Relaxed structures from a DFT study of interstitial Pt in Dy2O3 (Ia-3)

They can include metastable forms and reference structures, such as a clean host or a free molecule. Learned potentials proposed many of the starting structures, and made any amorphous part.

A periodic cell (Dy32O48Pt, charge +1, net moment 1 μB), relaxed in HSE06:
81
Lattice="0 0 -10.5989 0 10.5989 0 10.5989 0 0" pbc="T T T"
Dy 0.019 0.008 -10.594
Dy 5.321 0.022 -10.563
Dy 7.991 2.322 -10.594
Dy 2.662 3.005 -10.582
Dy 7.984 7.592 -10.569
Dy 2.645 8.311 -10.558
Dy 5.327 5.279 -10.549
O 9.13 9.223 -9.551
O 3.821 1.386 -9.548
O 6.844 3.928 -9.537
O 1.501 6.676 -9.545
O 9.587 1.508 -9.227
O 1.063 3.82 -9.217
O 6.375 6.792 -9.19
O 4.267 9.121 -9.211
O 6.715 1.033 -9.105
O 9.247 6.334 -9.088
O 1.383 9.574 -9.082
O 3.962 4.25 -9.032
Dy 5.342 2.596 -8.337
Dy 0.019 7.951 -8.299
Dy 2.981 0.037 -7.951
Dy 8.325 0.001 -7.957
Dy 2.305 5.3 -7.946
Dy 7.664 5.285 -7.943
Dy 0.024 2.656 -7.608
Dy 5.311 7.983 -7.642
O 1.385 1.058 -6.774
O 9.265 4.24 -6.778
O 6.697 9.56 -6.797
O 6.497 3.64 -6.746
O 3.969 6.305 -6.698
O 1.023 6.777 -6.682
O 9.616 9.118 -6.676
O 4.288 1.569 -6.629
O 9.134 1.353 -6.35
O 3.756 9.276 -6.383
O 1.541 3.925 -6.333
O 6.833 6.66 -6.318
Dy 5.212 4.774 -5.502
Dy 0.014 0.02 -5.279
Dy 5.297 0.003 -5.306
Dy 2.612 2.277 -5.26
Dy 8.029 2.919 -5.266
Dy 0.022 5.282 -5.278
Dy 2.544 7.69 -5.327
Dy 8.077 8.331 -5.3
Pt 5.489 7.288 -4.873
O 9.123 6.674 -4.259
O 6.81 1.318 -4.229
O 3.738 3.918 -4.176
O 1.462 9.252 -4.239
O 1.039 1.495 -3.895
O 9.562 3.8 -3.907
O 6.626 4.172 -3.861
O 6.369 9.056 -3.866
O 3.939 1.023 -3.785
O 1.358 6.334 -3.791
O 9.24 9.561 -3.786
O 3.925 7.25 -3.641
Dy 0.007 7.936 -2.965
Dy 5.296 2.603 -2.924
Dy 8.243 5.31 -2.683
Dy 7.644 0.002 -2.607
Dy 2.986 5.353 -2.587
Dy 2.318 10.583 -2.621
Dy 0.02 2.671 -2.286
Dy 5.313 7.989 -2.078
O 9.251 1.053 -1.497
O 1.398 4.284 -1.481
O 6.681 6.324 -1.441
O 9.543 6.786 -1.376
O 1.053 9.093 -1.352
O 3.928 9.61 -1.41
O 6.373 1.504 -1.344
O 4.271 3.812 -1.339
O 9.101 3.946 -1.061
O 1.52 1.385 -1.027
O 6.84 9.254 -0.975
O 3.828 6.667 -0.923
Dy 0.001 5.305 -0.006

A periodic cell (Dy32O48Pt), relaxed in HSE06 with forces of up to 0.17 eV/Å left:
81
Lattice="0 0 -10.5989 0 10.5989 0 10.5989 0 0" pbc="T T T"
Dy 2.619 2.958 -10.579
O 3.887 1.391 -9.606
O 6.781 3.932 -9.559
O 1.489 6.615 -9.576
O 9.012 9.206 -9.569
O 9.474 1.551 -9.265
O 4.283 9.063 -9.261
O 1.229 9.294 -9.348
O 1.026 3.806 -9.225
O 6.321 6.779 -9.234
O 6.64 1.029 -9.103
O 3.916 4.249 -9.099
O 9.185 6.288 -9.128
Dy 5.324 2.689 -8.306
Dy 10.513 7.857 -8.278
Dy 3.397 -0.001 -7.951
Dy 2.301 5.3 -7.95
Dy 7.572 5.3 -7.95
Pt 0.885 0.001 -7.949
Dy 8.279 0 -7.95
Dy 10.511 2.744 -7.622
Dy 5.323 7.91 -7.593
O 9.184 4.312 -6.771
O 3.916 6.349 -6.801
O 6.64 9.57 -6.798
O 6.32 3.82 -6.665
O 1.025 6.795 -6.675
O 1.225 1.308 -6.55
O 4.281 1.535 -6.64
O 9.473 9.048 -6.635
O 9.01 1.393 -6.331
O 1.489 3.986 -6.324
O 6.781 6.667 -6.341
O 3.887 9.208 -6.294
Dy 7.921 3.017 -5.286
Dy 5.271 5.312 -5.29
Dy 10.592 5.312 -5.286
Dy 2.619 7.641 -5.321
Dy 7.918 8.275 -5.284
Dy 5.327 0.012 -5.241
Dy 10.506 0.027 -5.219
Dy 2.634 2.358 -5.238
O 9.072 6.666 -4.251
O 1.462 9.252 -4.277
O 6.794 1.393 -4.228
O 3.797 3.954 -4.233
O 1.039 1.506 -3.861
O 9.545 3.802 -3.924
O 4.224 6.812 -3.941
O 6.322 9.106 -3.919
O 3.924 1.067 -3.784
O 6.645 4.274 -3.792
O 1.362 6.357 -3.802
O 9.185 9.537 -3.764
Dy 5.287 2.668 -2.974
Dy 10.581 7.941 -3.004
Dy 2.291 0.001 -2.651
Dy 7.584 0 -2.65
Dy 2.966 5.299 -2.651
Dy 8.277 5.3 -2.651
Dy 10.581 2.659 -2.297
Dy 5.287 7.931 -2.327
O 9.185 1.062 -1.537
O 1.362 4.243 -1.499
O 6.645 6.326 -1.508
O 3.924 9.532 -1.517
O 6.323 1.494 -1.382
O 4.224 3.788 -1.36
O 9.545 6.797 -1.377
O 1.04 9.092 -1.439
O 3.797 6.645 -1.069
O 6.795 9.207 -1.073
O 1.462 1.347 -1.024
O 9.072 3.934 -1.05
Dy 2.635 8.241 -0.064
Dy 5.327 10.588 -0.06
Dy 10.507 10.573 -0.081
Dy 7.918 2.324 -0.016
Dy 5.271 5.287 -0.01
Dy 10.592 5.287 -0.015
Dy 7.922 7.582 -0.016

A periodic cell (Dy32O48Pt, charge -1, net moment 1 μB), relaxed in HSE06:
81
Lattice="0 0 -10.5989 0 10.5989 0 10.5989 0 0" pbc="T T T"
Dy 10.577 0.013 -10.583
Dy 5.188 10.59 -10.593
O 3.748 1.383 -9.572
O 6.814 3.932 -9.544
O 9.05 9.257 -9.547
O 1.492 6.718 -9.393
O 9.489 1.54 -9.279
O 1.048 3.848 -9.308
O 4.211 9.097 -9.257
O 9.223 6.366 -9.159
O 6.342 6.809 -9.233
O 6.621 1.054 -9.129
O 3.922 4.255 -9.128
O 1.308 9.569 -9.118
Dy 5.273 2.672 -8.314
Dy 10.557 7.943 -8.298
Dy 8.233 0.025 -7.982
Dy 2.308 5.309 -7.975
Dy 7.607 5.335 -7.99
Dy 2.961 10.584 -8.023
Dy 10.564 2.722 -7.716
Dy 5.269 7.97 -7.66
O 1.372 1.124 -6.927
O 9.178 4.251 -6.865
O 3.932 6.365 -6.83
O 6.637 9.566 -6.82
O 4.234 1.504 -6.722
O 6.304 3.843 -6.698
O 0.995 6.823 -6.696
O 9.51 9.129 -6.638
O 9.096 1.397 -6.417
O 1.445 3.943 -6.422
O 3.757 9.247 -6.392
O 6.818 6.717 -6.346
Dy 0.093 0.073 -5.509
Dy 5.229 0.019 -5.359
Dy 2.654 2.394 -5.365
Dy 10.551 5.311 -5.384
Dy 2.619 7.595 -5.355
Dy 7.912 2.991 -5.344
Dy 5.27 5.342 -5.302
Dy 7.926 8.285 -5.31
O 6.666 1.443 -4.324
O 3.777 3.982 -4.316
O 9.134 6.735 -4.253
O 1.446 9.201 -4.298
O 1.088 1.562 -4.052
O 1.437 6.184 -4.051
O 9.502 3.817 -4
O 6.351 9.138 -3.961
O 4.235 6.852 -3.938
O 3.901 1.08 -3.848
O 6.638 4.286 -3.842
Dy 5.196 2.75 -3.045
Pt 9.764 10.227 -2.968
Dy 0.234 7.647 -2.846
Dy 2.261 0.033 -2.703
Dy 8.263 5.308 -2.678
Dy 7.234 0.114 -2.625
Dy 2.902 5.421 -2.549
Dy 10.555 2.639 -2.406
Dy 5.284 7.942 -2.304
O 1.363 4.058 -1.61
O 3.881 9.579 -1.569
O 9.089 1.031 -1.533
O 6.665 6.336 -1.532
O 4.214 3.86 -1.389
O 1.481 6.674 -1.421
O 9.386 6.793 -1.404
O 0.986 9.255 -1.403
O 6.203 1.602 -1.349
O 1.435 1.367 -1.073
O 9.098 3.921 -1.113
O 4.008 6.734 -0.961
O 6.691 9.257 -1.017
Dy 0.136 5.428 -0.171
Dy 2.612 2.984 -0.055
Dy 2.522 8.183 -0.136
Dy 7.906 2.364 -0.025
Dy 5.321 5.298 -0.018
Dy 7.921 7.639 -0.032

A periodic cell (Dy32O48Pt, charge -2), relaxed in HSE06 with forces of up to 0.11 eV/Å left:
81
Lattice="0 0 -10.5989 0 10.5989 0 10.5989 0 0" pbc="T T T"
Dy 5.186 0.002 -10.578
Dy 7.91 2.386 -10.593
O 3.74 1.389 -9.564
O 9.034 9.249 -9.557
O 6.796 3.966 -9.51
O 1.501 6.716 -9.404
O 9.493 1.529 -9.253
O 1.044 3.85 -9.312
O 4.219 9.097 -9.253
O 9.226 6.362 -9.173
O 6.351 6.821 -9.233
O 6.617 1.063 -9.102
O 3.914 4.251 -9.135
O 1.297 9.579 -9.145
Dy 5.268 2.679 -8.3
Dy 10.56 7.946 -8.319
Dy 8.248 0.022 -7.969
Dy 2.31 5.309 -7.983
Dy 7.615 5.357 -7.968
Dy 2.954 10.577 -8.026
Dy 10.578 2.698 -7.71
Dy 5.304 7.984 -7.642
O 1.392 1.125 -6.927
O 9.185 4.236 -6.871
O 3.96 6.353 -6.849
O 6.657 9.587 -6.784
O 4.231 1.507 -6.713
O 6.315 3.841 -6.687
O 1 6.82 -6.709
O 9.522 9.116 -6.685
O 9.122 1.383 -6.404
O 1.459 3.94 -6.428
O 3.78 9.239 -6.41
O 6.831 6.734 -6.327
Dy 0.124 0.004 -5.497
Dy 2.649 2.388 -5.354
Dy 10.553 5.298 -5.391
Dy 2.65 7.574 -5.369
Dy 5.227 0.018 -5.337
Dy 7.922 2.968 -5.342
Dy 5.297 5.351 -5.296
Dy 7.985 8.352 -5.236
O 6.656 1.456 -4.303
O 3.782 3.987 -4.319
O 9.135 6.683 -4.28
O 1.585 9.197 -4.327
O 1.449 6.172 -4.073
O 1.077 1.548 -4.048
O 9.5 3.799 -4
O 4.246 6.842 -3.931
O 6.306 9.162 -3.936
O 3.895 1.095 -3.833
O 6.644 4.281 -3.836
Pt 9.604 10.047 -3.175
Dy 5.192 2.759 -3.036
Dy 0.239 7.658 -2.896
Dy 2.245 0.024 -2.709
Dy 8.268 5.308 -2.685
Dy 7.238 0.147 -2.579
Dy 2.897 5.422 -2.547
Dy 10.514 2.597 -2.396
Dy 5.279 7.959 -2.299
O 1.348 4.044 -1.623
O 3.878 9.594 -1.554
O 6.661 6.338 -1.537
O 9.044 1.121 -1.448
O 4.2 3.875 -1.383
O 1.484 6.678 -1.433
O 9.395 6.804 -1.426
O 0.974 9.252 -1.425
O 6.175 1.643 -1.308
O 1.415 1.36 -1.07
O 9.094 3.957 -1.099
O 4.005 6.743 -0.955
O 6.681 9.263 -0.995
Dy 0.138 5.43 -0.192
Dy 10.51 0.008 -0.053
Dy 2.596 2.977 -0.063
Dy 2.51 8.198 -0.146
Dy 5.316 5.308 -0.009
Dy 7.926 7.635 -0.048

A periodic cell (Dy32O48Pt, charge -3, net moment 1 μB), relaxed in HSE06 with forces of up to 0.19 eV/Å left:
81
Lattice="0 0 -10.5989 0 10.5989 0 10.5989 0 0" pbc="T T T"
Dy 5.257 0.049 -10.588
Dy 7.87 2.365 -10.576
Dy 2.589 2.998 -10.528
Dy 5.064 5.476 -10.356
Dy 2.744 8.222 -10.449
O 1.233 6.741 -9.698
O 8.939 9.355 -9.677
O 3.731 1.373 -9.542
O 6.715 3.979 -9.497
O 9.498 1.576 -9.227
O 0.983 3.872 -9.203
O 9.12 6.302 -9.229
O 6.457 6.843 -9.156
O 4.327 9.309 -9.153
O 1.355 9.674 -9.202
O 6.611 1.106 -9.108
O 3.772 6.769 -9.099
O 3.803 4.118 -8.97
Dy 10.433 8.062 -8.663
Dy 5.239 2.655 -8.249
Dy 2.302 5.524 -8.007
Dy 8.2 0.059 -7.943
Dy 7.645 5.327 -7.9
Dy 2.942 10.557 -7.902
Dy 5.108 7.812 -7.66
Dy 10.591 2.688 -7.584
O 1.35 1.087 -6.795
O 9.411 9.206 -6.797
O 6.626 9.559 -6.81
O 9.191 4.183 -6.726
O 4.222 1.474 -6.636
O 6.33 3.757 -6.635
O 3.805 6.255 -6.516
O 9.096 1.355 -6.317
O 1.469 3.949 -6.294
O 6.694 6.63 -6.328
Pt 0.406 7.516 -6.314
O 3.817 9.211 -6.273
Dy 7.956 8.212 -5.384
Dy 0.061 10.473 -5.379
Dy 2.615 2.302 -5.283
Dy 7.91 2.934 -5.274
Dy 5.269 5.239 -5.259
Dy 5.305 10.56 -5.31
Dy 10.578 5.171 -5.165
Dy 2.762 7.674 -5.105
O 6.752 1.342 -4.224
O 3.765 3.869 -4.201
O 8.955 6.611 -4.113
O 1.545 9.253 -4.081
O 1.004 1.483 -3.933
O 9.424 3.747 -3.858
O 6.339 9.058 -3.946
O 9.213 9.53 -3.863
O 3.901 1.016 -3.763
O 4.341 6.699 -3.839
O 6.606 4.182 -3.746
O 1.348 6.31 -3.683
Dy 10.561 7.926 -2.97
Dy 5.24 2.628 -2.927
Dy 7.599 10.571 -2.677
Dy 2.281 0.004 -2.564
Dy 2.976 5.255 -2.609
Dy 8.15 5.282 -2.589
Dy 10.549 2.63 -2.322
Dy 5.267 7.951 -2.293
O 9.171 1.066 -1.521
O 1.317 4.212 -1.502
O 6.34 1.507 -1.371
O 6.553 6.344 -1.415
O 9.47 6.794 -1.374
O 3.896 9.553 -1.445
O 4.205 3.801 -1.271
O 0.937 9.114 -1.335
O 3.72 6.707 -1.175
O 6.741 9.254 -1.079
O 1.441 1.409 -1.026
O 9.033 3.905 -1.049
Dy 10.559 0.066 -0.039
Dy 10.516 5.27 -0.035
Dy 7.85 7.604 -0.04

A periodic cell (Dy32O48Pt, charge -4), relaxed in HSE06 with forces of up to 0.20 eV/Å left:
81
Lattice="0 0 -10.5989 0 10.5989 0 10.5989 0 0" pbc="T T T"
Dy 5.257 0.054 -10.58
Dy 7.866 2.377 -10.572
Dy 2.587 3.002 -10.517
Dy 2.746 8.227 -10.444
Dy 5.069 5.48 -10.339
O 1.231 6.753 -9.718
O 8.925 9.367 -9.687
O 3.73 1.374 -9.54
O 6.725 3.99 -9.487
O 9.108 6.294 -9.284
O 9.496 1.582 -9.234
O 0.976 3.877 -9.206
O 1.367 9.714 -9.242
O 6.606 1.119 -9.107
O 3.772 6.77 -9.099
O 6.461 6.851 -9.144
O 4.335 9.309 -9.147
O 3.796 4.125 -8.961
Dy 10.431 8.074 -8.673
Dy 5.239 2.669 -8.242
Dy 2.271 5.557 -7.987
Dy 8.201 0.07 -7.942
Dy 7.705 5.373 -7.86
Dy 2.928 10.526 -7.884
Dy 10.593 2.683 -7.585
Dy 5.105 7.803 -7.648
O 1.361 1.096 -6.798
O 9.427 9.254 -6.816
O 6.639 9.55 -6.819
O 9.183 4.128 -6.719
O 4.231 1.467 -6.633
O 6.33 3.763 -6.628
O 3.798 6.25 -6.513
Pt 0.371 7.455 -6.363
O 9.099 1.349 -6.313
O 1.469 3.945 -6.295
O 6.668 6.632 -6.313
O 3.846 9.21 -6.253
Dy 8.022 8.171 -5.431
Dy 0.092 10.436 -5.407
Dy 2.618 2.301 -5.285
Dy 7.904 2.92 -5.275
Dy 5.257 5.241 -5.257
Dy 5.33 10.546 -5.31
Dy 10.568 5.164 -5.159
Dy 2.738 7.71 -5.116
O 6.752 1.336 -4.213
O 3.759 3.861 -4.193
O 8.936 6.605 -4.062
O 1.558 9.255 -4.059
O 1.016 1.483 -3.933
O 6.35 9.048 -3.947
O 9.227 9.522 -3.877
O 3.908 1.008 -3.762
O 9.387 3.734 -3.845
O 4.338 6.686 -3.834
O 6.589 4.176 -3.738
O 1.346 6.313 -3.683
Dy 10.557 7.92 -2.973
Dy 5.236 2.623 -2.921
Dy 7.608 10.555 -2.69
Dy 2.284 0.011 -2.558
Dy 2.976 5.262 -2.612
Dy 8.133 5.274 -2.578
Dy 10.55 2.632 -2.333
Dy 5.262 7.954 -2.305
O 9.168 1.071 -1.535
O 1.321 4.209 -1.508
O 6.343 1.506 -1.367
O 6.541 6.348 -1.408
O 9.468 6.799 -1.375
O 3.897 9.558 -1.437
O 4.207 3.802 -1.264
O 0.93 9.117 -1.341
O 3.719 6.709 -1.171
O 6.735 9.258 -1.085
O 1.438 1.417 -1.025
O 9.04 3.902 -1.047
Dy 10.551 0.067 -0.048
Dy 10.52 5.276 -0.044
Dy 7.847 7.606 -0.041

A periodic cell (Dy32O48Pt, charge -4, net moment 2 μB), relaxed in HSE06 with forces of up to 0.14 eV/Å left:
81
Lattice="0 0 -10.5989 0 10.5989 0 10.5989 0 0" pbc="T T T"
Dy 5.265 0.048 -10.58
Dy 7.874 2.365 -10.572
Dy 2.584 2.998 -10.518
Dy 2.747 8.225 -10.458
Dy 5.063 5.48 -10.349
O 1.244 6.737 -9.746
O 8.917 9.367 -9.699
O 3.73 1.368 -9.539
O 6.717 3.984 -9.496
O 9.119 6.294 -9.253
O 9.501 1.583 -9.225
O 0.979 3.875 -9.196
O 6.459 6.849 -9.16
O 1.361 9.676 -9.215
O 6.602 1.12 -9.111
O 3.772 6.772 -9.097
O 4.335 9.307 -9.15
O 3.807 4.116 -8.971
Dy 10.443 8.049 -8.698
Dy 5.236 2.658 -8.242
Dy 2.285 5.535 -8.01
Dy 8.2 0.071 -7.947
Dy 7.654 5.336 -7.902
Dy 2.94 10.545 -7.897
Dy 10.591 2.684 -7.566
Dy 5.109 7.81 -7.648
O 9.414 9.235 -6.883
O 1.357 1.081 -6.79
O 6.627 9.564 -6.813
O 9.179 4.177 -6.729
O 4.223 1.467 -6.634
O 6.33 3.762 -6.634
O 3.802 6.24 -6.519
O 9.099 1.355 -6.313
O 1.461 3.955 -6.282
O 6.701 6.639 -6.337
Pt 0.344 7.568 -6.266
O 3.816 9.2 -6.273
Dy 8.026 8.204 -5.398
Dy 0.086 10.406 -5.377
Dy 2.608 2.303 -5.279
Dy 7.917 2.93 -5.273
Dy 5.278 5.255 -5.256
Dy 5.307 10.539 -5.308
Dy 10.551 5.216 -5.171
Dy 2.712 7.662 -5.111
O 6.746 1.343 -4.226
O 3.773 3.869 -4.205
O 8.854 6.584 -4.079
O 1.638 9.289 -4.036
O 1.021 1.484 -3.922
O 9.42 3.742 -3.855
O 6.347 9.056 -3.946
O 3.913 1.023 -3.76
O 4.334 6.699 -3.841
O 9.207 9.579 -3.843
O 6.598 4.173 -3.744
O 1.347 6.26 -3.631
Dy 10.564 7.922 -3.029
Dy 5.239 2.625 -2.928
Dy 7.592 10.572 -2.681
Dy 2.986 5.25 -2.606
Dy 8.133 5.263 -2.571
Dy 2.303 0.025 -2.539
Dy 10.552 2.625 -2.329
Dy 5.268 7.952 -2.305
O 9.162 1.073 -1.52
O 1.33 4.192 -1.496
O 6.338 1.512 -1.365
O 6.541 6.342 -1.41
O 9.467 6.79 -1.389
O 3.911 9.554 -1.434
O 4.21 3.792 -1.262
O 0.935 9.12 -1.348
O 3.729 6.707 -1.172
O 6.736 9.254 -1.082
O 1.426 1.416 -1
O 9.043 3.892 -1.04
Dy 10.524 5.271 -0.058
Dy 7.858 7.607 -0.052
Dy 10.547 0.05 -0.05

A periodic cell (Dy32O48Pt, charge +4), relaxed in DD-RSH-CAM:
81
Lattice="0 0 -10.5989 0 10.5989 0 10.5989 0 0" pbc="T T T"
O 3.815 1.38 -9.568
O 6.774 3.934 -9.614
O 1.503 6.663 -9.536
O 4.21 9.08 -9.266
O 8.894 9.136 -9.306
O 9.539 1.488 -9.237
O 1.06 3.792 -9.229
O 6.649 1.093 -9.094
O 3.942 4.294 -9.134
O 6.609 7.007 -9.148
O 1.369 9.601 -9.14
O 9.151 6.593 -8.891
Dy 5.255 2.665 -8.303
Dy 0.245 7.967 -8.248
Dy 2.995 0.035 -7.975
Dy 7.667 5.058 -7.98
Pt 7.958 7.943 -7.956
Dy 8.25 0.229 -7.932
Dy 2.324 5.252 -7.937
Dy 5.073 7.92 -7.665
Dy 0.063 2.622 -7.61
O 6.766 9.293 -7.02
O 1.376 0.993 -6.778
O 9.268 4.194 -6.818
O 3.95 6.285 -6.772
O 9.308 8.879 -6.764
O 4.258 1.496 -6.682
O 6.379 3.8 -6.675
O 1.108 6.806 -6.646
O 7.022 6.751 -6.606
O 3.815 9.223 -6.376
O 9.143 1.353 -6.298
O 1.503 3.907 -6.344
Dy 5.24 0.024 -5.273
Dy 2.652 2.301 -5.306
Dy 7.978 2.979 -5.265
Dy 5.274 5.223 -5.276
Dy 0.019 5.283 -5.296
Dy 2.681 7.596 -5.252
Dy 0.039 0.028 -5.236
Dy 7.935 8.235 -5.071
O 6.78 1.361 -4.308
O 3.832 3.918 -4.276
O 1.511 9.216 -4.255
O 9.096 6.633 -4.207
O 1.039 1.47 -3.931
O 9.571 3.799 -3.92
O 4.31 6.765 -3.939
O 6.301 9.127 -3.947
O 3.934 1.024 -3.83
O 6.685 4.243 -3.805
O 1.395 6.331 -3.812
O 9.239 9.522 -3.812
Dy 5.309 2.636 -2.998
Dy 0.051 7.924 -2.992
Dy 7.611 0.048 -2.679
Dy 3.002 5.293 -2.664
Dy 8.306 5.239 -2.634
Dy 2.317 10.593 -2.649
Dy 0.01 2.651 -2.314
Dy 5.267 7.962 -2.32
O 9.232 1.044 -1.508
O 1.384 4.263 -1.484
O 6.678 6.364 -1.501
O 3.923 9.555 -1.501
O 6.346 1.489 -1.393
O 4.279 3.817 -1.381
O 9.616 6.759 -1.366
O 1.008 9.121 -1.374
O 3.807 6.669 -1.057
O 6.822 9.253 -1.106
O 1.486 1.369 -1.037
O 9.137 3.926 -1.005
Dy 7.982 7.651 -0.242
Dy 5.279 5.259 -0.077
Dy 2.637 8.29 -0.061
Dy 5.299 0.004 -0.017
Dy 0.044 0.064 -0.037
Dy 7.939 2.308 -0.048
Dy 2.667 2.986 -0.007
Dy 0.079 5.263 -0.041

A periodic cell (Dy32O48Pt, charge +3, net moment 1 μB), relaxed in DD-RSH-CAM with forces of up to 0.11 eV/Å left:
81
Lattice="0 0 -10.5989 0 10.5989 0 10.5989 0 0" pbc="T T T"
Dy 2.634 2.986 -10.596
O 3.789 1.37 -9.559
O 6.74 3.889 -9.608
O 1.47 6.675 -9.519
O 6.376 6.79 -9.261
O 4.197 9.087 -9.253
O 8.903 9.131 -9.301
O 9.535 1.485 -9.22
O 1.03 3.807 -9.216
O 6.643 1.063 -9.075
O 3.909 4.267 -9.12
O 1.348 9.589 -9.126
O 9.106 6.571 -8.919
Dy 5.24 2.643 -8.299
Dy 0.184 7.987 -8.21
Dy 2.975 0.018 -7.96
Dy 7.607 5.077 -7.995
Dy 8.27 0.206 -7.897
Dy 2.304 5.264 -7.932
Pt 7.939 7.941 -7.946
Dy 5.095 7.894 -7.682
Dy 0.038 2.639 -7.593
O 6.772 9.31 -6.973
O 1.37 1.015 -6.772
O 9.235 4.219 -6.818
O 3.931 6.292 -6.766
O 4.249 1.475 -6.676
O 6.343 3.797 -6.672
O 6.974 6.75 -6.59
O 1.082 6.794 -6.639
O 9.502 9.091 -6.631
O 3.809 9.206 -6.373
O 9.138 1.394 -6.284
O 1.49 3.912 -6.334
Dy 5.249 0.005 -5.285
Dy 2.644 2.296 -5.296
Dy 7.955 2.99 -5.268
Dy 5.277 5.25 -5.27
Dy 10.593 5.288 -5.294
Dy 2.652 7.6 -5.255
Dy 0.023 0.015 -5.242
Dy 7.984 8.276 -5.111
O 6.78 1.352 -4.297
O 3.827 3.922 -4.284
O 9.085 6.644 -4.212
O 1.506 9.218 -4.226
O 1.052 1.5 -3.903
O 9.551 3.799 -3.912
O 4.273 6.772 -3.937
O 6.318 9.108 -3.949
O 3.933 1.006 -3.827
O 6.67 4.24 -3.799
O 1.37 6.329 -3.801
O 9.234 9.536 -3.756
Dy 5.289 2.631 -2.998
Dy 0.028 7.926 -2.968
Dy 7.59 0.029 -2.657
Dy 2.98 5.278 -2.66
Dy 2.299 0.004 -2.634
Dy 8.288 5.253 -2.636
Dy 10.589 2.651 -2.295
Dy 5.251 7.955 -2.325
O 9.208 1.042 -1.494
O 1.345 4.277 -1.466
O 6.644 6.345 -1.537
O 3.909 9.552 -1.492
O 6.327 1.483 -1.381
O 4.227 3.783 -1.39
O 1.006 9.11 -1.357
O 9.559 6.773 -1.345
O 3.773 6.663 -1.067
O 6.792 9.236 -1.082
O 1.452 1.36 -1.009
O 9.098 3.93 -0.996
Dy 7.894 7.605 -0.182
Dy 5.256 5.267 -0.051
Dy 0.002 0.032 -0.023
Dy 7.922 2.292 -0.025
Dy 0.03 5.278 -0.009
Dy 2.627 8.281 -0.038
Dy 5.284 10.592 0.001

A periodic cell (Dy32O48Pt, charge +2), relaxed in DD-RSH-CAM:
81
Lattice="0 0 -10.5989 0 10.5989 0 10.5989 0 0" pbc="T T T"
Dy 2.599 2.971 -10.584
Dy -0.001 5.315 -10.586
Dy 5.292 10.588 -10.587
O 3.786 1.357 -9.561
O 6.725 3.844 -9.624
O 1.46 6.687 -9.507
O 6.151 6.641 -9.353
O 4.199 9.098 -9.253
O 8.925 9.127 -9.3
O 9.555 1.482 -9.214
O 1.003 3.831 -9.213
O 6.671 1.036 -9.06
O 3.883 4.225 -9.13
O 1.35 9.582 -9.119
O 9.07 6.551 -8.944
Dy 5.243 2.622 -8.307
Dy 0.144 8.019 -8.168
Dy 2.972 0.008 -7.953
Dy 7.545 5.105 -8.031
Dy 8.332 0.178 -7.862
Dy 2.307 5.274 -7.939
Pt 7.937 7.94 -7.947
Dy 5.136 7.862 -7.724
Dy 0.036 2.66 -7.585
O 6.808 9.331 -6.948
O 1.395 1.058 -6.762
O 9.207 4.246 -6.832
O 3.929 6.299 -6.772
O 4.276 1.452 -6.68
O 6.322 3.801 -6.679
O 1.08 6.782 -6.638
O 6.954 6.755 -6.592
O 9.725 9.238 -6.538
O 3.819 9.194 -6.385
O 9.153 1.439 -6.268
O 1.493 3.925 -6.332
Dy 2.681 2.311 -5.308
Dy 7.946 3.008 -5.278
Dy 5.296 5.288 -5.28
Dy 10.585 5.294 -5.305
Dy 2.645 7.615 -5.266
Dy 5.279 10.567 -5.307
Dy 0.052 0.077 -5.197
Dy 8.075 8.325 -5.166
O 6.797 1.341 -4.305
O 3.853 3.933 -4.306
O 9.096 6.661 -4.222
O 1.535 9.242 -4.191
O 6.363 9.081 -3.96
O 1.133 1.576 -3.855
O 9.548 3.804 -3.912
O 4.252 6.777 -3.947
O 3.963 0.988 -3.84
O 6.671 4.248 -3.802
O 1.355 6.334 -3.807
O 9.258 9.559 -3.721
Dy 5.298 2.62 -3.015
Dy 0.032 7.938 -2.951
Dy 7.588 0.012 -2.653
Dy 2.954 5.264 -2.681
Dy 2.326 0.018 -2.612
Dy 8.289 5.27 -2.639
Dy 10.579 2.663 -2.278
Dy 5.247 7.943 -2.343
O 6.619 6.322 -1.572
O 9.207 1.035 -1.49
O 1.316 4.295 -1.453
O 3.925 9.546 -1.486
O 6.329 1.479 -1.381
O 4.145 3.706 -1.438
O 9.514 6.801 -1.333
O 1.027 9.104 -1.346
O 3.744 6.64 -1.102
O 6.782 9.219 -1.07
O 1.426 1.349 -0.987
O 9.081 3.941 -0.988
Dy 5.226 5.204 -0.097
Dy 7.802 7.554 -0.125
Dy 7.93 2.274 -0.016
Dy 2.633 8.266 -0.028
Dy 10.583 10.594 -0.013
